First-principles data

According to HSE06 hybrid DFT, rhombohedral scandium sesquisulfide (R-3c) has a theoretical direct gap E$_{g}$,dir of 2.818 eV. Experiment gives Sc2S3 (Fddd) a band gap of 2.8 eV. At the RS-DDH level, orthorhombic Y$_{2}$Sc$_{2}$AlN$_{5}$ (yttrium scandium aluminum nitride) (Immm) shows a theoretical direct gap E$_{g}$,dir of 1.560 eV. At the HLE17 level, tetragonal CuIn$_{3}$P$_{2}$Se$_{2}$ (P-4m2) shows a theoretical direct gap E$_{g}$,dir of 0.390 eV. At the DD-PBE0+SOC level, orthorhombic InGaAlP$_{3}$ (indium gallium aluminum phosphide) (C222$_{1}$) (keeping the InGaAlAs$_{3}$ lattice) shows a theoretical direct gap E$_{g}$,dir of 1.532 eV. According to HSE06 hybrid DFT, Sr3GeO5 (P-43m) has a theoretical direct gap E$_{g}$,dir of 3.858 eV. At the HSE06 hybrid DFT level, rutile stannic oxide ((100)-plane biaxial strain: +2%) shows a theoretical direct gap E$_{g}$,dir of 2.560 eV. Experimentally, unstrained SnO2 (rutile, P42/mnm) has a band gap of 3.5 eV. At the HSE06 hybrid DFT level, La3Tl3S3TeSe2 (Cm) shows a theoretical direct gap E$_{g}$,dir of 2.523 eV. At the RS-DDH level, tetragonal BaSr$_{3}$S$_{4}$ (barium strontium sulfide) (P4/mmm) shows a theoretical direct gap E$_{g}$,dir of 3.734 eV. According to HSE03, trigonal diphosphorus triselenide (P-3m1) (keeping the As$_{2}$Se$_{3}$ lattice) has a theoretical direct gap E$_{g}$,dir of 0.791 eV. According to HSE06 hybrid DFT, monoclinic Cd$_{2}$Hg$_{2}$ZnSe$_{5}$ (cadmium mercury zinc selenide) (Cm) ((001)-plane biaxial strain: -1.5%) has a theoretical direct gap E$_{g}$,dir of 0.822 eV, a ΔE vs. the undeformed cell of 2.569 meV per atom and a half-trace of the in-plane stress tensor (compression negative) of -0.983 GPa. According to DFT (PBEsol), fergusonite LuNbO4 (C2/c) (+1.6% uniaxial strain along [100]) has a theoretical direct gap E$_{g}$,dir of 3.687 eV. According to r2SCAN0, tetragonal Ba$_{5}$Se$_{4}$Te (I4/m) has a theoretical direct gap E$_{g}$,dir of 3.679 eV. According to HSE06 hybrid DFT, orthorhombic dimagnesium silicate (Cmc2$_{1}$) ((001)-plane biaxial strain: +2.4%) has a theoretical direct gap E$_{g}$,dir of 6.303 eV. Experiment gives unstrained Mg2SiO4 (forsterite, Pnma) an optical gap of 7.5 eV (single crystal, onset of absorption, possibly excitonic, band gap may be higher, optical transmission). According to HSE06 hybrid DFT, trigonal In$_{2}$GaAlP$_{4}$ (indium gallium aluminum phosphide) (P3m1) (under 8 GPa) has a theoretical direct gap E$_{g}$,dir of 1.774 eV. According to HSE06 hybrid DFT, orthorhombic InGa$_{3}$P$_{3}$As (Amm2) (uniaxially strained by -0.5% along [001]) has a theoretical direct gap E$_{g}$,dir of 1.740 eV, a ΔE vs. the undeformed cell of 0.152 meV per atom and an axial stress under uniaxial loading (tensile positive) of -0.435 GPa. At the DFT (PBEsol) level, tetragonal zinc aluminum selenide (I-42m) ((110)-plane biaxial strain: +2%, cell clamped out of plane) shows a theoretical direct gap E$_{g}$,dir of 1.798 eV. When unstrained ZnAl2Se4 (I-4) is measured, the band gap is 3.52 eV (13 K, optical energy gap). According to HSE06 hybrid DFT, RbCsMgBrCl3 (I4mm) has a theoretical direct gap E$_{g}$,dir of 5.836 eV. According to LC-ωPBE, monoclinic GaB$_{3}$Sb$_{2}$As$_{2}$ (Cm) (uniaxially strained by -1% along [010]) has a theoretical direct gap E$_{g}$,dir of 5.335 eV. At the HSE06+D3(BJ) level, β-V2O5 (P21/m) shows a theoretical direct gap E$_{g}$,dir of 3.343 eV. Measurements on V2O5 (Pmmn) find a smallest direct gap of 2.3 eV (powder, diffuse reflectance). At the B3LYP+SOC level, rhombohedral In$_{6}$AlSb$_{7}$ (indium aluminum antimonide) (R3m) shows a theoretical direct gap E$_{g}$,dir of 0.265 eV. According to TPSSh, monoclinic AgAu$_{2}$TeSe$_{3}$Cl (Cm) has a theoretical direct gap E$_{g}$,dir of 1.472 eV. At the AM05 level, cubic cadmium(II) sulfide (F-43m) shows a theoretical direct gap E$_{g}$,dir of 1.059 eV. When it is measured, the band gap is 2.4 eV (zincblende, 300 K, direct). At the HSE06 hybrid DFT level, hexagonal RbSe (rubidium selenide) (P-6m2) shows a theoretical direct gap E$_{g}$,dir of 2.216 eV. According to HSE06 hybrid DFT, monoclinic RbAuO$_{2}$ (rubidium gold oxide) (C2/m) (keeping the KAuO$_{2}$ lattice) has a theoretical direct gap E$_{g}$,dir of 3.539 eV and a median optical excitation energy of 8.660 eV.